First-principles data

thortveitite (Sc2Si2O7) (#12), ε_biax = +3% in the (001) plane
functional: DFT-PBE
unit cell dimension a: 6.750 Å
unit cell dimension b: 8.835 Å
c-axis lattice parameter: 4.615 Å
calculated density: 3.208 g/cm³
average nearest-neighbor distance: 1.732 Å
shortest center-to-vertex distance in the Si coordination polyhedron: 1.635 Å
experiment: Sc2Si2O7 (C2/m): a = 6.505, b = 8.501, c = 4.68 Å (295 K, powder X-ray diffraction, on the paper's own axes); unstrained Sc2Si2O7 (thortveitite, C2/m): density = 3.3 g/cm³

Cs2AgAlH6 (Fm-3m)
functional: DFT-PBEsol
calculated density: 4.824 g/cm³
average nearest-neighbor distance: 2.102 Å
unit cell dimension a: 8.243 Å
average nearest-neighbor distance at the 6-coordinate Ag site: 2.280 Å

monoclinic InGa3Al2P6 (#6), uniaxially strained by +1% along [010]
functional: DFT-PBE
remark: doubtful
conduction-band effective mass: 0.21 mₑ

tetragonal SbAlO3 (#99), keeping the SbFeO3 lattice
functional: rev-vdW-DF2
conduction-band effective mass: 0.34 mₑ

3C-GaP, keeping the AlP lattice
functional: DFT-HSE06
computed VBM–CBM gap: 2.28 eV
experiment: unstrained GaP (zincblende, F-43m): band gap = 2.25 eV (indirect)

trigonal MgCo6Si4Ge2 (#156), ε_biax = -2% in the (0001) plane
functional: SevenNet-l3i5 (machine-learned potential)
atomic volume: 12.0 Å3/atom

trigonal ordered Sc0.5In0.5N (#156)
functional: DFT-PBEsol
atomic volume: 14.8 Å3/atom

orthorhombic MgZn2S2Se (#44)
functional: PET-MAD-S 1.6 (machine-learned potential)
Voigt–Reuss–Hill shear modulus: 27.27 GPa
polycrystalline Young's modulus (Hill): 71.74 GPa

orthorhombic ZrSi3O8 (#65)
functional: HSEsol
computed VBM–CBM gap: 4.74 eV

tetragonal YLuAl2O6 (#121)
functional: DFT-r2SCAN
atomic volume: 9.9 Å3/atom

rutile MoO2, uniaxially strained by +3.6% along [001]
functional: DFT-PBE
remark: doubtful
DOS within ~0.2 eV of E_F: 0.235 states/eV per atom
spin polarisation of the electronic states near the Fermi level: 82.75 %

trigonal Cd4Be2S3Se3 (#156)
functional: MACE-MPA-0 (machine-learned potential)
Voigt–Reuss–Hill shear modulus: 17.28 GPa
polycrystalline Young's modulus (Hill): 46.94 GPa
elastic constant C11: 70.55 GPa
elastic constant C12: 45.42 GPa
elastic constant C13: 37.90 GPa
elastic constant C33: 121.4 GPa

orthorhombic Zr2MoRu3Si3 (#38)
functional: DFT-r2SCAN
ΔH_f: -0.79 eV/atom

orthorhombic TiGe3O8 (#71), keeping the SiGe3O8 lattice
functional: DFT (LDA)
direction-averaged hole mass m_h (harmonic mean): 1.339 mₑ

orthorhombic YScInN3 (#44)
functional: SCAN
computed lowest direct bandgap: 1.992 eV

orthorhombic AgCuNiSn (#25)
functional: DFT-r2SCAN
remark: doubtful: it relaxed to a cell whose proportions differ from the given one's by over 8%
DOS within ~0.2 eV of E_F: 0.370 states/eV per atom

tetragonal Ni2SiAl (#123), keeping the Ni2GaAl lattice
functional: PW91
DOS within ~0.2 eV of E_F: 0.292 states/eV per atom
average Fermi velocity: 7.711 10⁵ m/s
highest spin moment of any atom: 0.000 μ_B

tetragonal ZnCuO2 (#123)
functional: SevenNet-l3i5 (machine-learned potential)
remark: without LO-TO splitting
maximum zone-center phonon frequency (no LO-TO splitting): 707 cm^-1

shandite-type Ni3Sn2S2
functional: DFT (LDA)
ΔH_f: -0.52 eV/atom

rhombohedral ZrSi2N4 (#160)
functional: r2SCAN+rVV10
computed VBM–CBM gap: 2.58 eV

rhombohedral GeSb2SeTe3 (#160), ε_biax = -1% in the (0001) plane
functional: rVV10
remark: doubtful: the k-points may have missed a band edge, or a crossing of bands
computed VBM–CBM gap: 0.18 eV

orthorhombic ZrTa3Si8 (#38)
functional: SevenNet-l3i5 (machine-learned potential)
atomic volume: 15.5 Å3/atom

L12 LuPt3 (#221)
functional: SevenNet-0 (machine-learned potential)
atomic volume: 16.9 Å3/atom
experiment: volume = 16.33 Å³/atom (diffraction)

B2 NiAl (Pm-3m), at 4.5 GPa
functional: DFT (LDA)
remark: without LO-TO splitting
maximum zone-center phonon frequency (no LO-TO splitting): 323 cm^-1